DFT results

With r²SCAN, we obtain for Ba2FeOsO6 (P-3m1) a cell volume per atom of 13 Å³ per atom.

Calculations on LaPS (Pnma) with GGA-PBE yield a cell volume per atom of 23 Å³ per atom.

Calculations on TlSb4F13 (I-4) with r2SCAN+rVV10 yield a cell volume per atom of 16 Å³ per atom. In the lab, it shows a volume of 16.99 Å³/atom (295 K, diffraction).

With r²SCAN, we obtain for KPt2ScO6 (Cmcm) a cell volume per atom of 16 Å³ per atom.

Calculations on Mo2IrB2 (Pnnm) with r²SCAN yield a cell volume per atom of 11 Å³ per atom. When Mo2IrB2 (Pnnm) is measured, the volume is 11.20 Å³/atom (diffraction).

With r²SCAN, we obtain for KMgNiF7 (C2/m) a cell volume per atom of 13 Å³ per atom.

Calculations on Li3AuS2 (Ibam) with r²SCAN yield a cell volume per atom of 17 Å³ per atom. When it is measured, the volume is 17.04 Å³/atom (153 K, diffraction).

Calculations on Ca9Ag2Zn7 (Pmmm) with r²SCAN yield a cell volume per atom of 29 Å³ per atom.

With GGA-PBE, we obtain for LiBeH3 (Pnma) a cell volume per atom of 6 Å³ per atom. Experiment gives it a volume of 6.30 Å³/atom (diffraction).

Calculations on Hf3Ta2O11 (P-1) with r²SCAN yield a cell volume per atom of 11 Å³ per atom.

Calculations on VO (vanadium monoxide) (R-3m) with r2SCAN+U yield a cell volume per atom of 10 Å³ per atom. As measured, VO (Fm-3m) has a volume of 8.57 Å³/atom (diffraction).

Calculations on Y5CoGe3 (P63/mcm) with r²SCAN yield a cell volume per atom of 23 Å³ per atom.

With r²SCAN, we obtain for vacancy-ordered double perovskite potassium hexabromoplatinate(IV) a cell volume per atom of 31 Å³ per atom. In the lab, it shows a volume of 30.80 Å³/atom (diffraction).

With r2SCAN+U, we obtain for CaCoF6 (R-3) a cell volume per atom of 13 Å³ per atom.

Calculations on FeO (iron(II) oxide) (I-4m2) with r2SCAN+U yield a cell volume per atom of 12 Å³ per atom. In the lab, FeO (R-3m) shows a volume of 10.05 Å³/atom (10 K, diffraction).

With r2SCAN+rVV10, we obtain for LiB (lithium monoboride) (P6_3/mmc) a cell volume per atom of 11 Å³ per atom.

With r²SCAN, we obtain for Zn(SCN)2 (I-4) a cell volume per atom of 21 Å³ per atom.

With r²SCAN, we obtain for LiPd2Cd (Fm-3m) a cell volume per atom of 15 Å³ per atom.

With GGA-PBE, we obtain for PdCl2 (palladium(II) chloride) (Pnnm) a cell volume per atom of 32 Å³ per atom.

Calculations on K2CaP4O12 (I-4) with r²SCAN yield a cell volume per atom of 14 Å³ per atom.

With GGA-PBE, we obtain for V7S8 (P-3m1) a cell volume per atom of 15 Å³ per atom.

With r2SCAN+U, we obtain for NiFeO2(OH)2 (Fdd2) a cell volume per atom of 8 Å³ per atom.

With r²SCAN, we obtain for K2EuTa2O7 (I4/mmm) a cell volume per atom of 14 Å³ per atom.

Calculations on CsCr2NSe2 (Pmm2) with GGA-PBE yield a cell volume per atom of 21 Å³ per atom.

With r2SCAN+D4, we obtain for (PCl3)(PIBr2Cl2) (Cm) a cell volume per atom of 35 Å³ per atom.

Calculations on MgSO4 (Pmn21) with HSE yield a cell volume per atom of 11 Å³ per atom. Experiment gives MgSO4 (Pnma) a volume of 11.30 Å³/atom (4 K, diffraction).

Calculations on NiMn2F6 (P2/m) with r2SCAN+U yield a cell volume per atom of 12 Å³ per atom.

Calculations on KLa2CuSe6 (C2/c) with r²SCAN yield a cell volume per atom of 28 Å³ per atom.

Calculations on Ni3InAlSe2 (R-3m) with r²SCAN yield a cell volume per atom of 16 Å³ per atom.

Calculations on GdIrSi (Pnma) with GGA-PBE yield a cell volume per atom of 18 Å³ per atom.

With r²SCAN, we obtain for KLaHg2O4 (C2/m) a cell volume per atom of 21 Å³ per atom.

Calculations on Heusler Ni2MnSb (Fm-3m) with GGA-PBEsol yield a cell volume per atom of 13 Å³ per atom. In the lab, it shows a volume of 13.50 Å³/atom (diffraction).